| crystal | symmetry | case | functional | remark | result | expt. |
|---|---|---|---|---|---|---|
| IrSi2Ti2 | Immm | - | HSEsol | - | computed VBM–CBM gap 0.00 eV | - |
| Cs2NaInBr5Cl | I4mm | - | r²SCAN | doubtful | harmonic average of the effective mass of holes over crystal directions 1.296 m_e | - |
| AgBSe2 | Cc | under an applied pressure of 4 GPa | GW (G0W0@r2SCAN) | - | computed Eg^dir 1.774 eV | - |
| MgHgZn2Se4 | I-42m | - | PET-OMat-S+D3(BJ) (machine-learned potential) | - | heat of formation -0.66 eV/atom | - |
| LaAuO | P4/nmm | - | r²SCAN | - | cell volume per atom 20.6 Å³/atom | - |
| CuKLi2O2 | I4/mmm | - | LAK | doubtful: it includes the strain energy of another functional's geometry | heat of formation -1.47 eV/atom | - |
| Li5Cu | P4/mmm | - | HSE | - | cell volume per atom 17.7 Å³/atom | - |
| SSeTeZn3 | Imm2 | - | Stillinger-Weber (force field) | without LO-TO splitting | top zone-centre optical mode 426 cm-1 | - |
| tetragonal potassium niobate | - | +2% axial strain in the [001] direction | SevenNet-l3i5 (machine-learned potential) | - | cell volume per atom 13.8 Å³/atom | unstrained KNbO3 (P4mm): volume 12.98 Å³/atom (diffraction) |
| AgCu2Pd | P4/mmm | same cell size and shape as PdCu2In | DFT-LDA | - | ⟨vF⟩ 7.192 10⁵ m/s | - |
| Mg3BN3 | P4/mmm | - | GGA-PBEsol | - | computed Eg^dir 0.367 eV | - |
| Al4AsP3 | Amm2 | (010) plane strained biaxially by -4.5% | GFN1-xTB (tight binding) | - | strain energy 38.64 meV/atom; ⟨σ∥⟩ (tension positive) -6.509 GPa | - |
| ClH3O | R3m | - | AFQMC | - | atomization energy per atom 3.181 eV/atom | - |
| CdGa2S4 | P-42m | - | GGA-PBEsol | - | Hill shear modulus 23.15 GPa; Young's modulus E in the Hill approximation 59.84 GPa; elastic stiffness c11 71.98 GPa; elastic stiffness c12 52.25 GPa; elastic stiffness c13 31.97 GPa | - |
| HfWC | P31m | - | DFT-LDA | - | N(E) within ~0.2 eV of EF 0.472 states/eV per atom | - |
| AsIn4NP2 | R3m | under an applied pressure of 8 GPa | PET-MAD-S 1.6 (machine-learned potential) | - | lowest q = 0 optical phonon frequency ν_opt (minus sign if imaginary) 27.97 cm-1 | - |
| GaLaSi2 | P-3m1 | - | SCAN | doubtful: it includes the strain energy of another functional's geometry | heat of formation -0.47 eV/atom | - |
| Cu2F6Sr | P-31m | same cell size and shape as SrNi2F6 | r2SCAN+rVV10 | - | maximum spin magnetic moment on a single atom 0.785 μ_B | - |
| Ga3Ni2Sr | P6/mmm | - | r²SCAN | - | cell volume per atom 16.7 Å³/atom | - |
| Li2Nb2SSe3 | P3m1 | - | GGA-PBEsol | without LO-TO splitting | top zone-centre optical mode 419 cm-1 | - |
| CdO6Ra2Se | Fm-3m | - | GGA-PBEsol | - | Hill shear modulus 57.14 GPa; Young's modulus E in the Hill approximation 147.7 GPa; elastic stiffness c11 179.3 GPa; elastic stiffness c12 88.50 GPa; elastic stiffness c44 66.62 GPa; ν_VRH 0.293 | - |
| Al2O9Sr3Ti | P-3m1 | (0001)-plane biaxial strain: +1%, cell clamped out of plane | MACE-MPA-0 (machine-learned potential) | - | strain energy 2.629 meV/atom; ⟨σ∥⟩ (tension positive) 3.553 GPa | - |
| Ca2V2O7 (calcium pyrovanadate) | P-1 | +3% axial strain in the [010] direction | r2SCAN+D3(BJ) | - | computed VBM–CBM gap 3.20 eV | unstrained Ca2V2O7 (P-1): band gap 2.67 eV (powder, UV-visible absorption edge) |
| Al2AuNb | P4/mmm | (100) plane strained biaxially by -2% | PBEsol+DMFT | - | largest screened d-shell local moment in the paramagnetic phase 0.112 μ_B; maximum instantaneous local moment of a d shell 1.729 μ_B; mass enhancement factor 1.099 | - |